Computed values

Formula	Space group	Theory	Bulk modulus [GPa]	experimental value
C6 K2 Pt2 Zn3	#164	r²SCAN+rVV10	82	-
Pt7 Sc1	#225	r²SCAN	242	-
B3 W2	#164	r²SCAN	313	-
Ca7 Fe8 Li1 O48 Te8	#1	r²SCAN+U	96	-
Co2 Mg3	#213	r²SCAN	74	-
NbO-type MoN	-	r²SCAN	334	MoN (hexagonal delta, P63mc): bulk modulus = 335 GPa (powder, synchrotron XRD in diamond-anvil cell)
2H-BaNiO3	#194	r²SCAN+rVV10	104	-
B2 Mo2 Si1	#119	r²SCAN	277	-